BEEF-vdW predicts that cubic Pt3Ga [Pm-3m] (same cell size and shape as Pt3Pb) (remark: without LO-TO splitting) has an ω_max(Γ) of 115 cm-1.
MACE-MPA-0 (machine-learned potential) predicts that tetragonal GeS2 [I-42d] (+2.4% (110) biaxial strain) has a V/N of 26 Å³ per atom. Experiment gives unstrained GeS2 (I-42d) a volume of 22.88 Å³/atom (diffraction).
HSE12s predicts that rhombohedral Sc4PdNi2Cu [R-3m] has an electronic DOS in a window of about ±0.2 eV centered on the Fermi energy of 0.503 states/eV per atom.
DFT-r2SCAN predicts that tetragonal Sc4IrZn3 [P4/mmm] has a V/N of 18 Å³ per atom.
DFT-PBEsol predicts that rhombohedral Ti2In2N [R-3m] has an ab-plane ρ × λ of 13.46 10⁻¹⁶ Ω m², a ρλ along the c-axis of 36.27 10⁻¹⁶ Ω m², a Voigt-Reuss-Hill Poisson ratio ν_VRH of 0.286, a polycrystalline longitudinal elastic wave velocity vl of 5.199 km s⁻¹, a shear sound speed (polycrystalline) of 2.848 km s⁻¹ and a θD from elastic constants of 374.1 K.
GFN1-xTB (tight binding) predicts that 2H-WSe2 [P63/mmc] (+3% shear strain between [11-20] and [0001]) (remark: doubtful: it relaxed to a cell whose proportions differ from the given one's by over 8%) has a minimum optical phonon frequency ω_min at the Γ point (imaginary modes negative) of 21.40 cm-1.
DFT-PBEsol gives orthorhombic BaSrAg4 [Immm] (same cell size and shape as BaSrCu4) (remark: without LO-TO splitting) an ω_max(Γ) of 259 cm-1.
DFT-PBEsol predicts that rhombohedral RbCO3 [R-3c] ((11-20) plane strained biaxially by -3.6%, remaining dimensions unchanged) (remark: doubtful: the result may have an error that comes from the set-up or the analysis; without LO-TO splitting) has an ω_max(Γ) of 1444 cm-1.
DFT-r2SCAN predicts that PdMn8 [I4/mmm] has a V/N of 11 Å³ per atom.
HISS predicts that rhombohedral CdHgS2 [R3m] (external pressure of 1.5 GPa) has a theoretical min. direct gap of 1.501 eV.
DFT-PBEsol predicts that Hg6S3Se2Te [P3m1] (remark: doubtful: two programs disagree under PBEsol) has a V/N of 28 Å³ per atom.
MACE-MPA-0 (machine-learned potential) predicts that orthorhombic Mg3TaN3 [Cmcm] (-1% (100) biaxial strain) (remark: without LO-TO splitting) has an ω_max(Γ) of 788 cm-1.